First-principles data

In2PAs (space group I-42d) | HSE06 | theoretical direct gap Eg,dir: 0.865 eV
SrCa2S3 (space group P-3m1) | PBEsol | enthalpy of formation: -2.19 eV/atom
MnZnSe2 (space group R-3m) | PBEsol+DMFT (remark: not the ground state) | theoretical Eg: 0.55 eV
Na2CaCl4 (space group C2/m) | PBEsol | Voigt–Reuss–Hill shear modulus: 7.87 GPa | VRH Young's modulus: 20.91 GPa | νH: 0.328 | polycrystalline longitudinal sound velocity: 3.803 km s⁻¹ | shear sound speed (polycrystalline): 1.925 km s⁻¹
ZrNbFe2 (space group P4/mmm) | rMS-RPBEl | enthalpy of formation: -0.15 eV/atom
BaPdInAl (space group R3m) | HSE06 | theoretical Eg: 0.00 eV
PtB2O4 (space group C2/c) | r2SCAN+rVV10 | enthalpy of formation: -1.70 eV/atom
Sr6SiGeO2 (space group Imm2) | revPBE0 | theoretical direct gap Eg,dir: 1.294 eV
Zr8Si3Ge (space group P422) | MACE-MPA-0 (machine-learned potential) | enthalpy of formation: -0.77 eV/atom
CsRbAgSb (space group Ama2) | MN12-SX | theoretical direct gap Eg,dir: 1.324 eV
MgZnO2 (space group P4/mmm) | TPSS | theoretical direct gap Eg,dir: 3.176 eV; vs observed: MgZnO2 (alloy, P63mc): band gap = 4.5 eV (film)
Ga3AlPAs3 (space group R3m), on the lattice of In3AlPAs3 | PET-OMAD-S (machine-learned potential) | minimum optical phonon frequency ω_min at the Γ point (imaginary modes negative): 51.29 cm-1
Ni2In-type Mg2Sn | r²SCAN | enthalpy of formation: 0.00 eV/atom; vs observed: Mg2Sn (Fm-3m): formation enthalpy = -76.57 kJ/mol, or -0.2645 eV/atom
ZrFeRhGa (space group F-43m) | MACE-MPA-0 (machine-learned potential) | polycrystalline longitudinal sound velocity: 5.307 km s⁻¹ | shear sound speed (polycrystalline): 2.710 km s⁻¹ | Debye temperature derived from elastic moduli: 366.0 K
SrZrCu2 (space group P4/mmm) | PBEsol (remark: without LO-TO splitting) | highest optical phonon frequency at Γ: 170 cm-1
Sr2Zn3HgAl4 (space group Amm2) | PET-OMAD-S (machine-learned potential) | enthalpy of formation: -0.31 eV/atom
Zr3Te5Se (space group R3), on the lattice of Pt3Te5Se | r2SCAN+D3(BJ) | N(E) within ~0.2 eV of EF: 0.318 states/eV per atom
zinc-blende BeSe (space group F-43m) | GFN1-xTB (tight binding) (remark: without LO-TO splitting) | highest optical phonon frequency at Γ: 553 cm-1; vs observed: BeSe (F-43m): highest zone-centre phonon = 501 cm⁻¹ (film, Raman scattering)
Ge5SSe3Te (space group I4mm) | r2SCAN+SOC | V/N: 23.4 A^3/atom
TaPd2 (space group Immm) | HSE06 | N(E) within ~0.2 eV of EF: 0.455 states/eV per atom | average vF: 6.085 10⁵ m/s
BeB2C2 (space group Pnnm) | PET-OMAD-S (machine-learned potential) | V/N: 7.4 A^3/atom
TiTaNi2Si2 (space group Amm2) | HSE06 | minimum optical phonon frequency ω_min at the Γ point (imaginary modes negative): 78.73 cm-1
Mn2CoIn (space group P4mm) | r²SCAN (remark: doubtful: a reported test of magnetic order or of stability may not show what is said of it) | magnetic moment per atom: 2.18 Bohr magnetons per atom; vs observed: Mn2CoIn (F-43m): saturation moment per atom = 0.475 μB (polycrystal, 5 K, SQUID)
Ca2SF2 (space group P-3m1) | PBEsol | static k value: 9.4